[DFT (r2SCAN)] BN [F-43m]: shear modulus = 403 GPa, Young's modulus = 901 GPa [experiment: shear modulus 399 GPa (zincblende, single crystal, Brillouin scattering), Young's modulus 909 GPa (cubic, polycrystal, 298 K)]
[r²SCAN+rVV10 with HSE06 band edges] R-3m NaErS2(10-14) on F-43m ZnS(110) (remark: 4f levels left out): valence offset (film less substrate) = -0.455 eV, conduction offset (film less substrate) = -0.721 eV
[r²SCAN+rVV10] tetragonal PrOI(001) with a B1 LiF(100) overlayer, fit 2: work of separation = 0.193 J/m², shortest distance across = 3.42 Å, interface dipole = -0.306 eV
[r²SCAN+rVV10 with HSE06 band edges] P4/nmm BiOCl(001) on P-3m1 Sm2O2S(0001), fit 2 (remark: 4f levels left out): valence offset (film less substrate) = -2.45 eV, conduction offset (film less substrate) = -3.02 eV
[r²SCAN+rVV10 with HSE06 band edges] P-3m1 MgBr2(0001) on F-43m GaAs(111)A, fit 2: valence offset (film less substrate) = -3.87 eV, conduction offset (film less substrate) = 0.285 eV
[r²SCAN with HSE06 band edges] IrNi/amorphous Al₂O₃ stack (remark: a learned potential made the glass; doubtful): hole barrier = 3.81 eV
[r²SCAN+rVV10 with HSE06 band edges] cubic SrF₂(111) on top of rhombohedral Ba₂NF(0001): valence offset (film less substrate) = -6.36 eV, conduction offset (film less substrate) = 0.869 eV
[r²SCAN+rVV10 with HSE06 band edges] hexagonal Co(101̄0) on top of B3 BeTe(110) (remark: this method failed a lab check: a barrier's change between two metals on one substrate): electron barrier = 1.26 eV, hole barrier = 1.13 eV
[DFT (r2SCAN)] PrIr₄Ga [P6/mmm]: density = 15.43 g/cm³, energy above competing phases = 15 meV/atom, states at Fermi level = 0.61 per eV per atom
[DFT (r2SCAN)] 4H-ZnS [P6₃mc]: magnetic moment = 0.00 μB/atom
[DFT (r2SCAN)] TiAl on InAlP2(001): interface energy = -0.132 J/m²
[DFT (r2SCAN)] ZrC contact to In₂AsP(110): interface energy = 0.239 J/m²